* rubidium cobalt iron fluoride RbCoFeF<sub>6</sub> (P-1, triclinic): r2SCAN+U atomic volume 15.6 Å3/atom
* LiVO(CO3) (P21/c): r2SCAN+U atomic volume 9.5 Å3/atom
* Tl<sub>3</sub>Ce<sub>3</sub>GeS<sub>8</sub> (R-3m, rhombohedral): r2SCAN+rVV10 atomic volume 27.9 Å3/atom
* Mn(BF<sub>4</sub>)<sub>2</sub> (C2/m, monoclinic): r2SCAN+U+rVV10 atomic volume 11.1 Å3/atom [observed: Mn(BF4)2 (Pnma): volume = 11.58 Å³/atom (diffraction)]
* thallium titanium chloride Tl<sub>2</sub>TiCl<sub>5</sub> (Pmmm, orthorhombic): r2SCAN+U+rVV10 atomic volume 28.9 Å3/atom
* Yb<sub>5</sub>Pd<sub>2</sub> intermetallic (C2/c, monoclinic): r2SCAN atomic volume 27.3 Å3/atom
* YPt<sub>2</sub>Ga<sub>3</sub> intermetallic (C2/m, monoclinic): r2SCAN atomic volume 17.9 Å3/atom
* Hf<sub>2</sub>CoNi intermetallic (Fm-3m, cubic): r2SCAN atomic volume 15.8 Å3/atom
* Rb<sub>2</sub>NaCmF<sub>6</sub> (I4/m, tetragonal): r2SCAN atomic volume 18.1 Å3/atom
* niobium vanadium fluoride NbVF<sub>6</sub> (P-1, triclinic): r2SCAN+U atomic volume 14.5 Å3/atom
* Mg3Au4Ga7 (C2/m): r2SCAN atomic volume 18.1 Å3/atom
* MnZnGa intermetallic (Cmcm, orthorhombic): r2SCAN atomic volume 14.5 Å3/atom
* zirconium tin silicide Zr<sub>5</sub>Sn<sub>3</sub>Si (P6<sub>3</sub>/mcm, hexagonal): r2SCAN atomic volume 21.3 Å3/atom
* silver copper fluoride AgCu<sub>7</sub>F<sub>12</sub> (R-3, rhombohedral): r2SCAN+U atomic volume 11.7 Å3/atom
* TiV<sub>2</sub>Sn intermetallic (Ama2, orthorhombic): r2SCAN atomic volume 16.6 Å3/atom
* iron hafnium fluoride FeHfF<sub>6</sub> (Immm, orthorhombic): r2SCAN+U atomic volume 16.8 Å3/atom
* Ag<sub>5</sub>ZnIn intermetallic (P4/mmm, tetragonal): r2SCAN atomic volume 18.4 Å3/atom
* Zr6N (P-31m): r2SCAN atomic volume 20.7 Å3/atom
* C<sub>9</sub>H<sub>9</sub>NO<sub>2</sub>S (P-1, triclinic): r2SCAN+rVV10 atomic volume 9.8 Å3/atom [observed: volume = 10.60 Å³/atom (296 K, diffraction)]
* Tl<sub>2</sub>TeBr<sub>2</sub>Cl<sub>4</sub> (I4/m, tetragonal): r2SCAN+rVV10 atomic volume 29.4 Å3/atom
* Mg<sub>5</sub>Ag<sub>6</sub>Sn intermetallic (Cmmm, orthorhombic): r2SCAN atomic volume 18.4 Å3/atom
* Zr5RuSb3 (P63/mcm): r2SCAN atomic volume 21.3 Å3/atom
* YCo<sub>4</sub>Al<sub>8</sub> intermetallic (I4/mmm, tetragonal): r2SCAN atomic volume 14.1 Å3/atom
* titanium palladium carbide Ti<sub>2</sub>PdC (R3m, rhombohedral): r2SCAN atomic volume 13.1 Å3/atom